Simulation summary

Crystal	Symmetry	measured	Method	Cell volume per atom [Å³ per atom]
monoclinic SnSi₂	#12	-	PET-OMAD-S (machine-learned potential)	24.2
pyrite-type TiO2	Pa-3	TiO2 (P42/mnm): volume = 10.38 Å³/atom (diffraction)	PBE	9.8
orthorhombic Li₂TeO₄	#63	Li2TeO4 (P4122): volume = 10.82 Å³/atom (diffraction)	r2SCAN	11.8
CsRbCl2	P4/mmm	-	LDA	29.3
hexagonal HfZrC₂	#187	-	PET-MAD-S 1.6 (machine-learned potential)	12.8
NiWO4	P2/c	volume = 10.65 Å³/atom (diffraction)	PBEsol	10.4
orthorhombic ZnBi	#61	ZnBi (P63mc): volume = 33.44 Å³/atom (diffraction)	PBE	27.8
CoPdPtNi	Pm	-	EAM (force field)	12.9
orthorhombic Sc₅InN₆	#65	-	PET-MAD-S 1.6 (machine-learned potential)	11.5
Ti8C5	R-3m	-	SevenNet-l3i5 (machine-learned potential)	12.5
monoclinic TiIrSi₂	#11	-	PET-OMAD-S (machine-learned potential)	13.9
Au3CuIn2	P4mm	-	SevenNet-0 (machine-learned potential)	18.7
AlAs	-	volume = 22.67 Å³/atom (diffraction)	PBEsol	23.0
BiSbSeTe2	C2/m	-	PBE+D3(BJ)	30.6
tetragonal KNbO₃	-	volume = 12.98 Å³/atom (diffraction)	SevenNet-l3i5 (machine-learned potential)	13.7
cubic NiCu₂	#225	-	r2SCAN	13.2
ferroelectric LiNbO₃	#161	volume = 10.63 Å³/atom (293 K, diffraction)	SevenNet-0 (machine-learned potential)	11.1
tetragonal MoWO₆	#99	-	PBEsol	13.9
Sc4InN5	Immm	-	PBEsol	11.4
Sn3PbSi4C5Ge3	Pm	-	PBEsol	17.2
NaCl-type ScBi	-	-	PBEsol	26.2
monoclinic Zn₃CdTeSe₂S	#8	-	PBEsol	24.3
orthorhombic Mg₃RuC₄	#71	-	PBEsol	11.0
trigonal Cd₂STe	#156	-	PET-MAD-S 1.6 (machine-learned potential)	30.0